MgPtSn (F-43m) / PET-OMAD-S (machine-learned potential) / V/N: 21 Å³/atom
Mg3SnSe4 (P4/mmm) / HSE06 / enthalpy of formation: -1.1 eV/atom
Al4P3Sb (P3m1) / r2SCAN / enthalpy of formation: -0.6 eV/atom
SnCd4Se5 (I-4), +1% biaxial strain in the (001) plane / WC / computed VBM–CBM gap: 1.2 eV
Cd2Zn2SeTe3 (P3m1) / r2SCAN / wavenumber of the lowest-lying optical phonon at the Brillouin zone centre (negative if imaginary): 24.20 cm⁻¹ / average lattice thermal conductivity at 300 K: 2.373 W m-1 K-1 / 300 K lattice thermal conductivity (LTC) transverse to the c axis: 2.429 W m-1 K-1 / κL,c(300 K): 2.262 W m-1 K-1 / Tr(κL)/3 at 300 K with zero isotopic mass variance: 2.398 W m-1 K-1
BaBe2PAs (I4mm) / PBEsol+D3(BJ) / computed VBM–CBM gap: 0.0 eV
NbRu2Al (Fm-3m), +1% biaxial strain in the (001) plane / PBEsol / V/N: 15 Å³/atom [lab value: unstrained NbRu2Al (Fm-3m): volume 14.43 Å³/atom (diffraction)]
rhombohedral LaCuO3, +2.4% uniaxial strain along [0001] / r2SCAN+SOC / density of states within about 0.2 eV of the Fermi energy: 0.261 states/eV per atom / strain energy: 4.293 meV atom⁻¹ / longitudinal stress in uniaxial tension (+) or compression (−): 4.980 GPa
GaAl2B2Sb5 (R3m), -0.5% uniaxial strain along [0001] / r2SCAN / V/N: 25 Å³/atom
CsAgSiC (Ama2) / PBEsol (remark: doubtful) / average high-frequency dielectric constant: 5.199 / n∞ (orientational average): 2.280
BaMgAg (P-6m2) / BLYP / enthalpy of formation: -0.4 eV/atom
CsRb2TcO4 (I-4) / r2SCAN+rVV10 (remark: doubtful: it relaxed to a cell whose proportions differ from the given one's by over 8%) / V/N: 22 Å³/atom
Cs2CdSnCl6 (Fm-3m) / r2SCAN / me*: 0.32 m₀
Hf4GaSi (I422) / BEEF-vdW / computed VBM–CBM gap: 0.0 eV
NaLi2Zr3Rh3Sn3 (Imm2) / WC (remark: doubtful) / hole eff. mass (directional harmonic avg.): 0.983 m₀
ZnHfO3 (R3c) / r2SCAN / bulk modulus: 184 GPa
ScAl4P5 (I-4) / PBEsol / stiffness matrix element C33: 110.8 GPa / stiffness matrix element C44: 35.71 GPa / νH: 0.344 / speed of sound (longitudinal, polycrystalline): 7.068 km s⁻¹ / transverse sound velocity vt of the polycrystalline aggregate: 3.444 km s⁻¹ / Debye temperature from elastic wave velocities: 414.8 K
inverse perovskite La3InO, +2.25% uniaxial strain along [110], other dimensions held / HSE06 / density of states within about 0.2 eV of the Fermi energy: 0.494 states/eV per atom / strain energy: 4.689 meV atom⁻¹ / longitudinal stress in uniaxial tension (+) or compression (−): 2.536 GPa
MgCdSn2Sb4 (I-4) / r2SCAN / V/N: 35 Å³/atom
MgScZr2 (Pmm2) / OFR2 / computed VBM–CBM gap: 0.0 eV
TiRuAl2 (F-43m), at 8 GPa / HSE06 / wavenumber of the lowest-lying optical phonon at the Brillouin zone centre (negative if imaginary): 216.8 cm⁻¹
Cd2HgZnTe4 (P3m1) / Stillinger-Weber (force field) / V/N: 32 Å³/atom
MgCuTeF (P4/nmm) / HSE06 / stiffness matrix element C33: 116.5 GPa / stiffness matrix element C44: 1.64 GPa / νH: 0.439 / speed of sound (longitudinal, polycrystalline): 3.760 km s⁻¹ / transverse sound velocity vt of the polycrystalline aggregate: 1.239 km s⁻¹ / Debye temperature from elastic wave velocities: 163.8 K
Ti2RuZn (P4/mmm) / LDA / V/N: 14 Å³/atom
ZnTe (F-43m), +0.8% uniaxial strain along [111] / PBEsol / computed Eg^dir: 1.192 eV [lab value: unstrained ZnTe (cubic, F-43m): band gap 2.2 eV (298 K)]
BeAg2TiSe4 (I-4) / PBEsol / wavenumber of the lowest-lying optical phonon at the Brillouin zone centre (negative if imaginary): 28.91 cm⁻¹ / average high-frequency dielectric constant: 10.43 / n∞ (orientational average): 3.229
In4Al2P3As3 (P3m1), at 4 GPa / PET-OMat-S (machine-learned potential) / V/N: 24 Å³/atom
VNb2CN2 (Amm2) / HSE06 (remark: doubtful: it includes the strain energy of another functional's geometry) / enthalpy of formation: -0.9 eV/atom
MoCuAl4 (I4/mmm), on the lattice of TiCuAl4 / SCAN / computed VBM–CBM gap: 0.0 eV
CsCl-type PdIn, +0.75% uniaxial strain along [111] / MACE-MPA-0 (machine-learned potential) / V/N: 18 Å³/atom
In5Ga2N5As2 (R3m), at 3 GPa / r2SCAN / wavenumber of the lowest-lying optical phonon at the Brillouin zone centre (negative if imaginary): 21.29 cm⁻¹
La2CuAg (R3m) / r2SCAN / enthalpy of formation: 0.0 eV/atom